Calculated properties

| Crystal | Symmetry | System | Method | Remark | Result | measured |
|---|---|---|---|---|---|---|
| Ge, doped with 10^20.6 cm⁻³ Ga, grown at 700 °C | - | - | r2SCAN | in holes, at the solubility limit | log₁₀(doping limit/cm⁻³) 20.82 | - |
| ZrInF7 | P2_1 | - | r2SCAN+rVV10 | - | electron effective mass for density of states calculations 0.97 m_e; smallest principal value of the conduction-band effective mass tensor 0.64 m_e; heaviest principal electron mass 1.68 m_e; splitting between the lowest and next conduction bands at the conduction band minimum 1.18 eV; density of states effective mass of holes mdh 19.74 m_e; smallest principal effective mass of holes 10.88 m_e | - |
| Zr2GeAs3 | Pmc2_1 | (010) surface plane | r²SCAN | - | ΔE_ads of hydrogen calculated with this attempt's density functional -0.53 eV | - |
| magnesium-doped GaN with a dopant concentration of 10^17.6 cm⁻³, grown at 1250 °C with anion share 1 and a hydrogen partial pressure of 10^0 bar | - | - | r2SCAN | hydrogen from H2 or its compound with the anion, whichever gives it the lower chemical potential | EF(300 K) 0.188 eV | - |
| LaPb2F7 | P1 | element: F, temperature: 800, vacancies: 0 | PET-MAD corrected by r2SCAN, by classical dynamics | - | log₁₀ D*_F (800 K, perfect crystal, MD with DFT-corrected potential, value or upper limit) -5.22 cm²/s; log₁₀ σ_F (ionic, 800 K, perfect crystal, value or upper limit) 0.10 log₁₀ of S/cm; Arrhenius activation energy of fluorine diffusivity in the pristine bulk crystal from MD simulations using a DFT-corrected machine-learning potential 0.33 eV | - |
| CuAuO2 | C2/m | - | r²SCAN | the magnetic order is undecided | total magnetic moment per atom 0.1 μ_B/atom | - |
| CuRbCl2 | R-3m | - | r2SCAN+rVV10 | - | mass per unit volume 2.35 g/cm^3; ΔE vs. competing phases 127 meV per atom; atomisation energy per atom 3.25 eV atom⁻¹ | - |
| alpha-SrCN2 | - | - | r2SCAN+rVV10 | - | atomic volume 16 Å^3/atom | SrCN2 (R-3m): volume = 17.12 Å³/atom (293 K, diffraction) |
| RbVO3 | Pbcm | - | r²SCAN | - | mass per unit volume 3.56 g/cm^3; ΔE vs. competing phases -20 meV per atom; atomisation energy per atom 5.33 eV atom⁻¹ | - |
| AuI | P4_2/ncm | - | r2SCAN+rVV10 | - | mass per unit volume 8.43 g/cm^3; ΔE vs. competing phases 4 meV per atom; atomisation energy per atom 2.66 eV atom⁻¹ | density = 8.25 g/cm³ (293 K, pycnometry), cohesive energy = 501 kJ/mol (heats of formation) |
| WS2: monolayer WS2 with 4 O added and 1 S removed, structure ff47da | - | - | r²SCAN | - | energy change from the start -0.56 eV | - |
| CaV2O6 | C2/m | - | r2SCAN+rVV10 | - | ΔHf -2.8 eV atom⁻¹ | formation enthalpy = -2.6895 eV/atom (298 K) |